compound & space group & case & functional & remark & result & observed \\
\hline
MnNi$_3$PdPt$_3$ & P4mm & - & PW91 & - & density of states within about 0.2 eV of the Fermi level 1.291 states/eV per atom; spin polarisation near the Fermi level -3.48 %; largest spin moment on one atom 3.143 μB & - \\
ordered Hf$_{0.5}$Zr$_{0.5}$O$_2$ & P4/mmm & - & GGA-PBEsol & - & energy of formation -3.6 eV/atom & - \\
BiLi$_2$O$_6$V & R3 & - & r2SCAN+rVV10 & - & calculated band gap 1.6 eV & - \\
Ti3AlN & Pm-3m & +1.5% biaxial strain in the (001) plane, other dimensions held & r²SCAN & - & energy relative to the unstrained cell 6.478 meV/atom; mean in-plane stress, positive in tension 4.877 GPa & - \\
ordered Mg$_{0.5}$Cd$_{0.25}$Zn$_{0.25}$O & P4mm & - & r²SCAN & doubtful: it includes the strain energy of another functional's geometry & energy of formation -2.1 eV/atom & - \\
ordered AgCl$_{0.5}$Br$_{0.5}$ & R-3m & (0001) biaxial strain, ε = -3% & GFN1-xTB (tight binding) & - & energy relative to the unstrained cell 2.820 meV/atom; mean in-plane stress, positive in tension -0.614 GPa & - \\
ordered Sn$_{0.5}$Si$_{1.5}$GeC & P3m1 & - & SCAN & doubtful: it includes the strain energy of another functional's geometry & energy of formation 0.2 eV/atom & - \\
AuVO2 & R-3m & - & PBE+D3(BJ) & - & density of states within about 0.2 eV of the Fermi level 0.400 states/eV per atom; mean Fermi velocity 3.095 10⁵ m/s; spin polarisation near the Fermi level 75.24 %; largest spin moment on one atom 0.970 μB & - \\
ordered Sc$_{0.6}$Ga$_{0.4}$N & C2/m & (001) biaxial strain, ε = -0.75% & GGA-PBEsol & - & hole mass (harmonic mean over directions) 0.475 m_e; energy relative to the unstrained cell 1.717 meV/atom; mean in-plane stress, positive in tension -3.322 GPa & - \\
F$_4$NaY & R-3m & uniaxially strained by +0.5% along [0001] & GGA-PBE & - & mean transverse strain -0.076 % & - \\
rutile O$_2$Sn & - & (110) biaxial strain, ε = -1.2% & GGA-PBEsol & - & volume 12 Å³/atom & unstrained O2Sn (P42/mnm): volume = 11.92 Å³/atom (diffraction) \\
N$_5$Sc$_3$Y$_2$ & I4/mmm & - & DFT-LDA & - & calculated band gap 0.0 eV & - \\
C$_4$ThZn$_4$ & I4/m & - & PET-OMat-S (machine-learned potential) & - & volume 13 Å³/atom & - \\
L10 NiFe & P4/mmm & - & GGA-PBEsol & - & volume 11 Å³/atom & volume = 11.49 Å³/atom (diffraction) \\
Ge$_2$Si$_2$Ti$_3$W & Pm & - & vdW-DF-cx & - & density of states within about 0.2 eV of the Fermi level 0.546 states/eV per atom & - \\
CdPb$_2$Sn$_3$Te$_6$ & P4/mmm & uniaxially strained by +0.5% along [110] & GGA-PBEsol & - & lattice constant a 4.462 Å; lattice constant c 18.79 Å; density 7.317 g/cm³; mean distance to the nearest neighbour 3.080 Å; shortest distance from Sn to its first shell of neighbours 3.054 Å; longest distance from Sn to its first shell of neighbours 3.183 Å & - \\
CoEuTl & Pnma & - & PBE+U & - & energy of formation 0.1 eV/atom & - \\
Rh3Pb2Se2 & R-3m & - & SevenNet-l3i5 (machine-learned potential) & - & volume 21 Å³/atom & - \\
ordered AlP$_{0.5}$As$_{0.5}$ & Pm & - & PBE+D3 & doubtful: it includes the strain energy of another functional's geometry & energy of formation -0.6 eV/atom & - \\
Ba$_2$O$_6$PbZr & P4/mmm & - & MACE-MPA-0 (machine-learned potential) & - & shear modulus (Hill average) 67.09 GPa; Young's modulus (Hill average) 170.6 GPa; elastic constant C11 213.8 GPa; elastic constant C12 89.26 GPa; elastic constant C13 70.42 GPa; elastic constant C33 232.7 GPa & - \\
Pr6Mn23Bi & Fm-3m & - & GGA-PBE & 4f levels left out & calculated gap between filled and empty bands at the mesh's k-points, which can be wider than the band gap (0 if under 0.1 eV) 0.00 eV & - \\
BiIn$_3$O$_6$ & R3 & uniaxially strained by +2% along [11-20] & PET-OMAD-S (machine-learned potential) & - & volume 14 Å³/atom & - \\
Mn2CuAl & Pmmm & - & r2SCAN+rVV10 & - & net moment 1.6 μB/atom & - \\
ordered Ge$_{0.5}$Si$_{0.5}$O$_2$ & P-42$_1$m & in the SnSiO$_4$ lattice & GGA-PBE & without LO-TO splitting & top optical phonon 699 cm-1 & - \\
CoNi$_2$Pd$_3$ & C2/m & - & LDA (VWN) & - & density of states within about 0.2 eV of the Fermi level 1.290 states/eV per atom; spin polarisation near the Fermi level -72.10 %; largest spin moment on one atom 1.929 μB & - \\
CsFLaN & R3m & uniaxial ε_[11-20] = +3%, ε$_⊥$ = 0 & PBE+D3(BJ) & - & calculated band gap 1.6 eV & - \\
KScZr2O6 & Amm2 & - & HSEsol & - & calculated smallest direct gap 5.584 eV & - \\
NaCrO2 & C2/m & - & r²SCAN & - & mean electron mass 1.13 m_e & - \\
BN & P-6m2 & - & DFT-LDA & - & volume 9 Å³/atom & BN (F-43m): volume = 5.91 Å³/atom (diffraction) \\
VNbC2 & P4/mmm & - & GGA-PBE & - & density 6.785 g/cm³; mean distance to the nearest neighbour 2.165 Å; lattice constant a 3.080 Å; lattice constant c 4.330 Å; mean distance from the V site to its 6 nearest neighbours 2.174 Å & - \\
ordered SnS$_{1.5}$Se$_{0.5}$ & Cm & - & HSE & - & calculated band gap 1.7 eV & - \\
AsSb3Se3Te3 & Cm & - & PBE+D3(BJ) & doubtful: the gap is so narrow that the bands may be inverted & mean electron mass 0.16 m_e & - \\